RPBE predicts that a (001) film of PdAg2 (about 9 Å thick ({110} on the underlying cubic axes), with Li for the outermost Ag) has an E$_{vac}$ − E$_F$ of 2.64 eV. PBE+D3(BJ) predicts that a sheet of TaSSe in R3m (3 layers) (remark: doubtful) has an E$_{vac}$ − E$_F$ of 5.75 eV. As measured, Al (Fm-3m) has a work function of 4.28 eV (clean metal electrode). r²SCAN gives the (0001) surface of dhcp Al in P63/mmc (11.8 Å film) an E$_{vac}$ − E$_F$ of 4.12 eV. PBEsol predicts that a CoNiGeSi(001) slab in No. 4 (13.6 Å thick film) has an E$_{vac}$ − E$_F$ of 4.81 eV. PBE predicts that a sheet of TaSnSe4 in C2/m (1 layer) has an E$_{vac}$ − E$_F$ of 5.40 eV. PBEsol gives a (100) film of WMoSi4 (about 9 Å thick ({110} on the underlying tetragonal axes)) an E$_{vac}$ − E$_F$ of 4.38 eV. PBEsol predicts that a TaNbCN(11$\bar{2}$0) slab in No. 156 (7.5 Å thick film) has an E$_{vac}$ − E$_F$ of 4.24 eV. PBE predicts that the (100) surface of HfNi2Si2 in I4/mmm (7.4 Å film) has an E$_{vac}$ − E$_F$ of 4.67 eV. PBEsol gives an indium dopant on a tin site (In$_{\mathrm{Sn}}$) (next to 2 S and 4 Se) in a sheet of Sn$_2$GeSSe$_5$ (16.7% In-doped) (remark: doubtful) an E$_{vac}$ − E$_F$ of 5.91 eV. PBEsol gives a slab cut parallel to the (001) plane of MgCuAl$_2$ (~11 Å thick, outermost Al replaced by Ga) an E$_{vac}$ − E$_F$ of 4.48 eV. Measurements on Sr (Fm-3m) find a work function of 2.59 eV (experimental value quoted from Michaelson's 1977 compilation). LDA predicts that a strontium(001) slab in No. 229 (16.3 Å thick film) has an E$_{vac}$ − E$_F$ of 2.65 eV. PBE+rVV10L predicts that a nanosheet of YMoSe$_3$ in No. 156 (2L) (remark: doubtful) has an E$_{vac}$ − E$_F$ of 5.96 eV. PBE predicts that the (010) surface of W3Ag in Cmmm (4.4 Å film) has an E$_{vac}$ − E$_F$ of 4.50 eV. PBE predicts that a slab cut parallel to the (110) plane of ordered Ta$_{0.25}$Nb$_{0.75}$ (~12 Å thick, outermost Nb replaced by Au) has an E$_{vac}$ − E$_F$ of 4.61 eV. PBEsol predicts that the (110) surface of PdNiSi2 in Pmm2 (9.1 Å film) has an E$_{vac}$ − E$_F$ of 4.81 eV. Experimentally, In (I4/mmm) has a work function of 4.09 eV (polycrystal, photoelectric effect). PBE gives the (001) surface of In in Cmce (10.1 Å film) an E$_{vac}$ − E$_F$ of 3.83 eV. PBE predicts that a HfNbN$_2$(010) slab in No. 12 (4.6 Å thick film) has an E$_{vac}$ − E$_F$ of 3.85 eV. PBE+D3(BJ) predicts that a nanosheet of SnCuO$_2$ in No. 99 (2L) has an E$_{vac}$ − E$_F$ of 5.09 eV. LDA predicts that the (10-10) surface of W2Mo in P-3m1 (7.7 Å film) has an E$_{vac}$ − E$_F$ of 4.19 eV. AM05 predicts that an ordered PtGe$_{0.5}$Si$_{0.5}$(010) slab in No. 26 (6.1 Å thick film) has an E$_{vac}$ − E$_F$ of 4.96 eV. PBE gives a Tl$_2$VCS(11$\bar{2}$0) slab in No. 187 (6.9 Å thick film) an E$_{vac}$ − E$_F$ of 3.41 eV. In experiments on Ni2Si (Pnma), the work function is 4.94 eV. PBEsol predicts that a δ-dinickel silicide(001) slab (7.0 Å thick film) has an E$_{vac}$ − E$_F$ of 4.61 eV. In the lab, TaSi2 (P6222) shows a work function of 4.71 eV (298 K). PBE predicts that a C40 tantalum disilicide(0001) slab (13.1 Å thick film) has an E$_{vac}$ − E$_F$ of 4.38 eV. rev-vdW-DF2 predicts that a sheet of MoReS4 in Cm (1 layer) has an E$_{vac}$ − E$_F$ of 4.74 eV.